We ran DFT (r2SCAN) on a tetragonal Au₃TiMg₂(110) slab (space group P4/mmm, No. 123) (4.5 Å film) and found that its net magnetic moment is 0.34 μB per atom.

We ran MS-PBEl on V3Se4 (space group C2/m) and found that its net magnetic moment is 0.63 μB per atom.

When AgRh3Ni4Pt (space group Cm) is calculated with hybrid DFT (HSE06) (remark: doubtful: the cell isn't fully relaxed), the net magnetic moment is 0.86 μB per atom.

When the (110) surface of VSnO4 (space group I41md) (4.6 Å film) is calculated with DFT-PBEsol, the net magnetic moment is 0.00 μB per atom.

We ran rVV10 on a sheet of Li2OsCl6 (space group R-3) (1 layer) and found that its net magnetic moment is 0.22 μB per atom.

We ran DFT (r2SCAN) on a tetragonal Fe₄TaHf₃(110) slab (space group P4/mmm, No. 123) (10.9 Å film) and found that its net magnetic moment is 0.37 μB per atom.

We ran hybrid DFT (HSE06) on a trigonal CoSrSeO₆(112̄0) slab (space group P312, No. 149) (4.9 Å film) and found that its net magnetic moment is 0.33 μB per atom.

We ran DFT (r2SCAN) on an orthorhombic Cu₆Pd₅Fe(001) slab (space group Immm, No. 71) (17.2 Å film) and found that its net magnetic moment is 0.34 μB per atom.

We ran DFT (r2SCAN) on a tetragonal RuCs₄O₄(100) slab (space group I4/m, No. 87) (17.0 Å film) (remark: not the ground state) and found that its net magnetic moment is 0.22 μB per atom.

When monoclinic NiLaO₃ (space group C2/c, No. 15) is calculated with HISS (remark: doubtful), the net magnetic moment is 0.20 μB per atom.

We ran WC on orthorhombic Ni₅PdFe₄ (space group Pmmm, No. 47) and found that its net magnetic moment is 1.41 μB per atom.

We ran rev-vdW-DF2 on an isolated sheet of rhombohedral Ni₃MgF₈ (space group R3̄m, No. 166) (2 layers) and found that its net magnetic moment is 0.50 μB per atom.

When a (100) slab of Ni₅Pd₂Co₂ (about 10 Å thick (on the ordered crystal's own axes), with Pt for the outermost Co) is calculated with WC, the net magnetic moment is 0.72 μB per atom.

When an orthorhombic Al₃NiCoIr(010) slab (space group Amm2, No. 38) (6.2 Å film) is calculated with DFT-PBEsol, the net magnetic moment is 0.00 μB per atom.

We ran DFT (r2SCAN) on HfTiAu10Zn8 (space group I4/mmm) (remark: doubtful: two programs disagree under PBEsol) and found that its net magnetic moment is 0.08 μB per atom.

When the (10-10) surface of YRuCo2Ga4 (space group R-3m) (3.5 Å film) is calculated with DFT (LDA), the net magnetic moment is 0.16 μB per atom.

When the (010) surface of VWGeSi3 (space group Amm2) (6.8 Å film) is calculated with DFT (r2SCAN), the net magnetic moment is 0.29 μB per atom.

When a (101) slab of AuPt₄ (about 10 Å thick ({531} on the underlying cubic axes), with Ni for the outermost Pt) is calculated with DFT-PBEsol, the net magnetic moment is 0.23 μB per atom.

We ran optB88-vdW on an isolated sheet of tetragonal MoFeO₄Cl (space group P4/nmm, No. 129) (1 layer) (remark: not the ground state) and found that its net magnetic moment is 0.71 μB per atom.

When a trigonal Al₆Cu₃Mn(112̄0) slab (space group P3m1, No. 156) (6.1 Å film) is calculated with DFT-PBEsol, the net magnetic moment is 0.29 μB per atom.

We ran vdW-DF on Zr3VSe8 (space group R-3m) and found that its net magnetic moment is 0.10 μB per atom.

We ran PBEsol+SOC on CeAgAs2 (space group P4/nmm) and found that its net magnetic moment is 0.07 μB per atom. In experiments on CeAgAs2 (orthorhombic ordered variant of HfCuSi2 type, Pbcm), the saturation moment per atom is 0.3 μB (single crystal, in a saturating field, 2 K, isothermal magnetisation).

When a tetragonal Co₂Sr₃O₄Cl₂(101) slab (space group I4/mmm, No. 139) (3.8 Å film) is calculated with DFT (r2SCAN), the net magnetic moment is 0.55 μB per atom.

When an orthorhombic Ni₂PdPt₂Fe₅(110) slab (space group Pmmm, No. 47) (4.3 Å film) is calculated with HSE12s (remark: doubtful: the cells may be in different spin or electronic states, so their differences needn't come from the stated change), the net magnetic moment is 2.02 μB per atom.